Simulation summary

| Formula | Space group | Functional | Remark | Cell volume per atom [Å^3/atom] | measured |
|---|---|---|---|---|---|
| PdPt$_2$Fe | P4/mmm, tetragonal | r2SCAN+rVV10 | not the ground state | 14 | - |
| Mg₄ZnSSeTe₃ | Cm, monoclinic | DFT-r2SCAN | - | 29 | - |
| calcium tetrafluoroberyllate (CaBeF$_4$) | I4$_1$/a, tetragonal | PBE0 | - | 11 | - |
| OsNbLiSi | F$\bar{4}$3m, cubic | MS2 | - | 14 | - |
| Lu$_2$C$_3$N$_6$ | C2/m, monoclinic | MS1 | - | 12 | Lu2C3N6 (R32): volume = 15.16 Å³/atom (293 K, diffraction) |
| RbCsGaF5 | Pmmm | DFT-PBEsol | - | 20 | - |
| GePb$_5$C$_2$ | R3m, rhombohedral | DFT-PBEsol | - | 25 | - |
| Cu$_3$KO$_2$ | P$\bar{3}$m1, trigonal | DFT-PBEsol | - | 18 | - |